DFT results

Formula; Symmetry; System; observed; Method; Remark; Result
copper chromium disulfide (CuCrS2); R3m; (11-20) slab, thickness t = 3.5 Å; CuCrS2 (R3m): band gap = 0.83 eV (nanostructure, UV-vis-NIR absorption); vdW-DF2; -; theoretical band-gap energy 0.00 eV
rock-salt ScN; Fm-3m; (001) surface, 13.6 Å film; -; optB88-vdW; doubtful: it includes the strain energy of another functional's geometry; surface energy γ 1.54 J/m^2
carbon (C); Fd-3m; (110) slab, 5.0 Å thick hydrogen-passivated film; -; PBE; -; ionization energy 3.50 eV
L10 CoNi; -; (110) slab, thickness t = 10.3 Å; -; PBEsol; doubtful; spin polarisation of the electronic states near the Fermi level -81.79 %
Pb2SeS; -; sheet; -; HSE06@PBE; -; theoretical band-gap energy 2.00 eV
gallium(II) sulfide (GaS); R-3m; atomically thin sheet, number of layers: 1; -; PBE+D3(BJ); -; "mean nearest-neighbour distance 2.346 angstrom; vertical height h between the lowest and highest atoms 4.628 angstrom; unit cell dimension a 3.597 angstrom"
Bi2InSbTe6; Pm; -; -; PET-OMat-S+D3(BJ) (machine-learned potential); -; formation energy -0.21 eV/atom
TiPdSi2; P2_1/m; -; -; PBEsol; -; formation energy -0.56 eV/atom
orthorhombic antimony triselenide; -; I-on-Se substitution (ISe) (3-fold site), 1/24 substitution; -; PBE+D3(BJ); -; energy of substitution 0.21 eV
CaZrGa2Pb2; Amm2; (010) slab, thickness t = 6.5 Å; -; PBE; -; surface energy γ 0.75 J/m^2
Ba2ZrMnO6; P4/mmm; -; -; PW91; not the ground state; net magnetization 0.30 μ_B/atom
K2Na2Pb2P3N; Fmm2; -; -; PBEsol; -; N(E) within ~0.4 eV of E_F 0.377 states/eV per atom
In5GaAs3P3; Pm; -; -; LDA; -; "volumetric mass density 5.285 g/cc; mean nearest-neighbour distance 2.496 angstrom; unit cell dimension a 7.180 angstrom; lattice parameter b 4.147 angstrom; lattice parameter c 10.15 angstrom; lattice angle β of the conventional cell 90.15 °"
protactinium dicarbide (PaC2); I4/mmm; (001) slab, thickness t = 6.1 Å; -; PBEsol; -; work function Φ 4.32 eV
MgSn3O4; Pmm2; -; -; MACE-MPA-0+D3(BJ) (machine-learned potential); -; bulk modulus K 47 GPa
Pt3PdGeSi3; Pm; +1.5% biaxial strain in the (100) plane, indexed on the ordered cell; -; LDA; -; N(E) within ~0.4 eV of E_F 0.275 states/eV per atom
Hf3VSe8; C2/m; atomically thin sheet, number of layers: 1; -; optB88-vdW; doubtful: it includes the strain energy of another functional's geometry; formation energy -1.11 eV/atom
MoW3Se6Te2; -; sheet; -; MACE-MPA-0 (machine-learned potential); -; mixing enthalpy ΔH_mix with respect to W2Se3Te and Mo2Se3Te in the same 2D structure -2.594 meV/atom
rhombohedral Bi2Se3; R-3m; sheet, 1 layer; -; LDA; -; EA 5.36 eV
nickel (Ni); Fm-3m; (110) slab, thickness t = 8.7 Å; -; PBEsol; -; "N(E) within ~0.2 eV of E_F 1.942 states/eV per atom; spin polarisation of the electronic states near the Fermi level -80.92 %; largest local magnetic moment (spin contribution) 0.771 Bohr magnetons"
barium pernitride (BaN2); C2/c; -; a = 7.161, b = 4.378, c = 7.219 Å (298 K, powder X-ray diffraction, on the paper's own axes); r2SCAN; -; "unit cell dimension a 7.136 angstrom; lattice parameter b 4.405 angstrom; lattice parameter c 7.275 angstrom; volumetric mass density 4.968 g/cc; mean nearest-neighbour distance 1.698 angstrom; lattice angle β of the conventional cell 104.8 °"
magnesium germanium arsenide (MgGeAs2); I-42d; (110) slab, thickness t = 8.4 Å; -; PBEsol; -; EA 4.38 eV
TaW; Cmmm; -; -; PBE; doubtful: it includes the strain energy of another functional's geometry; formation energy -0.03 eV/atom
MgGeO3; -; (100) film, about 11 Å thick (on the ordered crystal's own axes); -; PBEsol; -; "unit cell dimension a 2.949 angstrom; lattice parameter b 6.462 angstrom; mean nearest-neighbour distance 1.866 angstrom; vertical height h between the lowest and highest atoms 9.464 angstrom"
Mo4Se3Te5; Cm; neutral vacant Mo site (VMo) (site 4 of 4), 24-atom supercell; -; r2SCAN; -; theoretical energy separation between the highest filled and lowest empty states 0.000 eV
ZrTiSi2; Pmn2_1; Al-on-Si substitution (AlSi) (next to 2 Si, 3 Ti and 4 Zr), 1/16 substitution; -; PET-MAD-S 1.6 (machine-learned potential); -; energy of substitution 0.80 eV
Zn2GeS4; I-42m; (101) slab, thickness t = 14.0 Å; -; PBE; doubtful: it includes the strain energy of another functional's geometry; surface energy γ 0.28 J/m^2
TiSn3Se8; C2/m; -; -; PBE+D3(BJ); -; "unit cell dimension a 24.23 angstrom; lattice parameter b 3.769 angstrom; lattice parameter c 6.637 angstrom; lattice angle β of the conventional cell 105.9 °"
antifluorite Rb2Se; Fm-3m; (110) surface, 23.0 Å film; -; PBE; -; EA 1.84 eV
Cd2ZnS3; Imm2; neutral Cd vacancy, 30-atom cell; -; vdW-DF-cx; doubtful: the moment doesn't fit the electron count, so bands are partly filled on this k-mesh; "total spin moment per cell 1.186 Bohr magnetons; largest local magnetic moment (spin contribution) 0.254 Bohr magnetons"
Mg2GeSiN4; P2_1; Al-on-Si substitution (AlSi), 1/4 substitution; -; PBEsol+D3; doubtful: the moment doesn't fit the electron count, so bands are partly filled on this k-mesh; "theoretical max. energy gap near E_F 3.291 eV; theoretical energy separation between the highest filled and lowest empty states 0.000 eV"
Cr2TiS4; C2/m; -; -; MACE-MPA-0 (machine-learned potential); -; V/N 17.1 Å³/atom